{"formula": "AlB2-type chromium diboride", "xc": "r²SCAN", "atomic volume [Å3/atom]": 7.8, "experimental value": "volume = 7.82 Å³/atom (diffraction)"}